DFT results

crystal & symmetry & case & method & remark & result & expt. \\
\hline
shcherbinaite (vanadium pentoxide) & - & -0.5% biaxial strain in the (100) plane & PBEsol & - & calculated minimum direct band gap 2.002 eV & unstrained V2O5 (Pmmn): smallest direct gap = 2.3 eV (powder, diffuse reflectance) \\
Ba4TeSe3 & Pm-3m & - & PBE & without LO-TO splitting & highest-frequency Γ mode without LO–TO splitting 126 cm-1 & - \\